Calculated properties

| formula | symmetry | case | theory | theoretical Eg [eV] | observed |
|---|---|---|---|---|---|
| InGa2P3 | I-4m2 | +2.25% shear strain between [100] and [001] | PBE+D3(BJ) | 1.25 | - |
| 14H-SiC | - | at 2.5 GPa | PBE0@PBE | 3.39 | SiC (phase not stated) at ambient pressure: band gap = 3.0 eV (indirect) |
| tetragonal ordered CsCl0.5Br0.5 | P4mm | - | PBE0@PBE | 6.33 | - |
| orthorhombic ordered In0.8Al0.2P | Imm2 | at 4 GPa | DFT-PBEsol | 1.14 | In0.8Al0.2P (P63mc): band gap = 1.8 eV (nanostructure, 300 K, broad cathodoluminescence peak assigned to the shell) |
| tetragonal KMg2Se2 | I4/mmm | at 1.5 GPa | DFT-PBE | 0.00 | - |
| cubic CsAlO2 | Fd-3m | - | HSE06@PBE | 6.22 | - |
| orthorhombic KH2OCl | Cmcm | - | hybrid DFT (HSE06) | 6.60 | - |
| hcp Ru | - | +2.25% biaxial strain in the (10-10) plane, other dimensions held | DFT (LDA) | 0.00 | unstrained Ru (P63/mmc): band gap = 0 eV (a metal, no gap) |